- Ir<sub>4</sub>Ge<sub>3</sub> [P2<sub>1</sub>/m]: r2SCAN formation enthalpy -0.24 eV per atom
- TiEuPrO<sub>4</sub> [P4/nmm]: r2SCAN+U formation enthalpy -3.15 eV per atom
- Sc<sub>3</sub>AsO<sub>6</sub> [P3]: r2SCAN+rVV10 formation enthalpy -3.21 eV per atom
- Si<sub>3</sub>S<sub>7</sub> [P-3m1]: r2SCAN+rVV10 formation enthalpy -0.59 eV per atom
- AlZn<sub>3</sub>Sb<sub>3</sub> [P3]: r2SCAN+rVV10 formation enthalpy -0.05 eV per atom
- C15 Fe<sub>2</sub>Pu: r2SCAN formation enthalpy -0.01 eV per atom [expt.: Fe2Pu (ζ): formation enthalpy = -27.3 kJ/mol]
- Ga<sub>4</sub>As<sub>3</sub>P [P-43m]: r2SCAN formation enthalpy -0.47 eV per atom
- Zn<sub>4</sub>Ta<sub>2</sub>N [P3]: r2SCAN formation enthalpy -0.39 eV per atom
- Mo<sub>6</sub>SrSe<sub>6</sub> [P-3]: r2SCAN+rVV10 formation enthalpy -0.81 eV per atom
- Li3Ti3SbTe4 [R3m]: r2SCAN formation enthalpy -0.84 eV per atom
- Bi<sub>2</sub>SiSe<sub>5</sub> [P2<sub>1</sub>/c]: r2SCAN+rVV10 formation enthalpy -0.43 eV per atom
- MoNb<sub>2</sub>O<sub>6</sub> [Pna2<sub>1</sub>]: HSE06 formation enthalpy -2.43 eV per atom
- Bi<sub>3</sub>PbPt<sub>4</sub>HfSc<sub>3</sub> [P-43m]: r2SCAN formation enthalpy -0.97 eV per atom
- nickel orthotellurate (Ni<sub>3</sub>TeO<sub>6</sub>) [R3]: r2SCAN+U formation enthalpy -1.26 eV per atom [expt.: formation enthalpy = -1265 kJ/mol (powder, 298 K, transpiration vapour pressure)]
- CoTa [Pm-3m], without spin polarization: r2SCAN formation enthalpy 0.08 eV per atom
- germanium telluride (GeTe) [R-3m], without spin polarization: r2SCAN+rVV10 formation enthalpy -0.07 eV per atom [expt.: GeTe (R3m): formation enthalpy = -7.8 kcal/mol (298 K)]